Computed values

Q: What does rVV10 give for Hf2ZrSe4Te2 (space group P3m1, No. 156) (remark: without LO-TO splitting)?
A: The highest-frequency Γ mode without LO–TO splitting is 234 cm^-1.

Q: What does r2SCAN+D3(BJ) give for ZnY2O4 (space group Fd-3m)?
A: The volume is 14.1 Å^3/atom.

Task: estimate the HSE06 result for LaAgCdSb2 (space group P3m1, No. 156) (at 1 GPa).
Answer: calculated minimum direct energy gap 1.042 eV

Q: What does r²SCAN give for nickel disilicide (space group P4/mmm, No. 123)?
A: The volume is 13.0 Å^3/atom.
In experiments on NiSi2 (Fm-3m), the volume is 13.17 Å³/atom (diffraction).

Task: estimate the MACE-MPA-0 (machine-learned potential) result for Mg3RuNi2In3 (space group P-62m, No. 189).
Answer: ΔHf -0.06 eV atom⁻¹

Q: What does PBEsol give for Cs2K2CdP2 (space group R-3m, No. 166)?
A: The ΔHf is -0.33 eV atom⁻¹.

Task: estimate the PET-OMat-S (machine-learned potential) result for Zr2TiVN4 (space group P3m1).
Answer: compression modulus 242 GPa

Task: estimate the mTASK result for HfPt2Se5Te (space group Cm, No. 8).
Answer: mh* (harmonic average over directions) 0.782 m_e